Simulation summary

Compound & Space group & Theory & Average volume per atom [Å³ per atom] & measured \\
\hline
Ba3Cd2Sb4 & C2/m & RPBE & 36.9 & volume 34.31 Å³/atom (120 K, diffraction) \\
BaCaCu$_4$O$_4$ & I$\bar{4}$m2 & r2SCAN & 15.0 & - \\